DFT results

Compound  Symmetry  Case  Functional  Remark  Result  experiment
Fe4Pt3Ni  #123  (110) surface, 9.4 Å thin film  r2SCAN  -  magnetic moment 1.82 μB per atom  -
ordered Rb0.2Na0.8I  #12  neutral I monovacancy (next to 4 Na and 2 Rb), supercell size: 30 atoms  r2SCAN  -  calculated widest gap near the Fermi level 3.201 eV; calculated gap between filled and empty levels 0.373 eV  -
In6P2As3Sb  #5  neutral Sb on the P site (site 1 of 2), supercell size: 36 atoms  PBEsol  -  calculated gap between filled and empty levels 0.000 eV  -
Ba2Pd3Ga4Sn  #21  substitutional La impurity at the Ba site, 1 in every 6 substituted  MACE-MPA-0 (machine-learned potential)  -  substitution energy -0.64 eV  -
Hf2Co2Au  #127  (100) surface, 3.5 Å thin film  PBEsol  -  surface energy 2.12 J/m²  -
Mg3ZnIn  C2/m  -  PET-OMat-S (machine-learned potential)  -  bulk modulus 40 GPa  -
LaAg2Sn2  #139  (100) surface, 9.0 Å thin film  LDA  doubtful: it includes the strain energy of another functional's geometry  surface energy 1.20 J/m²  -
L12 Au3Cu  -  substitutional Cd impurity at the Au site, 1 in every 24 substituted  PBEsol  -  substitution energy -0.25 eV  -
WCrB  #71  (100) surface, 9.1 Å thin film  optB86b-vdW  -  density of states within about 0.2 eV of the Fermi level 0.692 states/eV per atom  -
RbKNaSb  F-43m  (110) surface, 11.5 Å film  MS2  -  electron affinity 1.97 eV  -
InGa6P3As4  #1  -  LDA  -  calculated widest gap near the Fermi level 0.435 eV; calculated gap between filled and empty levels 0.435 eV  -
LaYGa2  #123  -  optPBE-vdW  doubtful: it includes the strain energy of another functional's geometry  formation energy -0.61 eV per atom  -
argyrodite Li6PO5Cl  -  neutral Cl self-interstitial, 52-atom cell, chemical potentials of the pure elements  PBEsol  -  formation energy 5.96 eV  -
VW  #65  (100) surface, 4.6 Å thin film  r²SCAN+D3(BJ)-ATM  -  work function 3.82 eV  -
K2HfTaO6  Fm-3m  La substituting for K, 1 in 8  PET-OMAD-S (machine-learned potential)  -  substitution energy -6.22 eV  -
Hf2Ge  I4/mcm  (101) surface, 4.1 Å film  PBEsol  -  work function 3.85 eV  -
PtPd2Ag6  #12  (100) surface, 8.4 Å thin film  HSE06  doubtful: it includes the strain energy of another functional's geometry  surface energy 1.11 J/m²  -
Rh2Al3  #164  neutral Rh self-interstitial, 30-atom cell, Al-rich growth conditions  SG4  doubtful: it includes the strain energy of another functional's geometry  formation energy -1.12 eV  -
YSi2  P6/mmm  -  r2SCAN  -  volume 19.1 Å³ per atom  volume 17.71 Å³/atom (diffraction)
Zr2FePt9  P4/mmm  W substituting for Zr, 1 in 4  r2SCAN  not the ground state  density of states within about 0.4 eV of the Fermi level 0.536 states/eV per atom; spin polarisation near the Fermi level -40.65 %; net spin moment of the cell 9.581 μB; largest spin moment on one atom 3.661 μB  -
Si7C  #121  (100) surface, 7.8 Å thin film  TASK  -  ionization energy 4.76 eV  -
Ge2TiSiO8  Pmmm  -  SCAN+rVV10  doubtful: it includes the strain energy of another functional's geometry  energy of mixing from GeSiO4 and GeTiO4 in the Pmmm structure 14.99 meV/atom  -
Hf2Pd3In  #164  -  PBEsol  -  elastic constant C33 230.2 GPa; elastic constant C44 32.43 GPa; Poisson's ratio (Hill average) 0.380; longitudinal speed of sound in a polycrystal 4.113 km/s; transverse speed of sound in a polycrystal 1.808 km/s; elastic Debye temperature 233.8 K  -
Cd4HgSeTe4  #8  (010) surface, 6.8 Å thin film  r2SCAN  -  surface energy 0.26 J/m²  -
Cd2TaNbO7  #8  -  SevenNet-l3i5 (machine-learned potential)  -  transverse speed of sound in a polycrystal 2.122 km/s; elastic Debye temperature 282.3 K  -
Al2BiSbO8  #65  -  PBEsol  -  lowest optical phonon at the zone centre (negative if imaginary) 99.59 cm⁻¹  -
VOF  P41212  (001) surface, 6.1 Å film  r2SCAN  -  electron affinity 3.75 eV  -
ZrTiCoPd  #99  -  PBEsol  -  elastic constant C13 130.6 GPa; elastic constant C33 269.2 GPa; elastic constant C44 50.49 GPa; Poisson's ratio (Hill average) 0.382; longitudinal speed of sound in a polycrystal 5.213 km/s; transverse speed of sound in a polycrystal 2.278 km/s  -
NaBaHgBi  #216  (110) surface, 8.5 Å thin film  HSE06  -  calculated band gap 0.59 eV  -
ZnSnAsSb  I212121  Cd substituting for Zn, 1 in 10  r²SCAN-L  -  calculated gap between filled and empty levels 0.000 eV  -
ZnSnGe2O7  C2  neutral Zn-on-Ge antisite, 33-atom cell  r2SCAN  -  net spin moment of the cell 2 μB  -
MgZnAgF5  #36  -  PBEsol  -  shear modulus (Hill average) 22.34 GPa; Young's modulus (Hill average) 60.87 GPa; highest zone-centre vibration of the computed cell 492.7 cm⁻¹; energy of mixing from Mg2AgF5 and Zn2AgF5 in the Cmcm structure 0.142 meV/atom; Poisson's ratio (Hill average) 0.362; longitudinal speed of sound in a polycrystal 4.653 km/s  -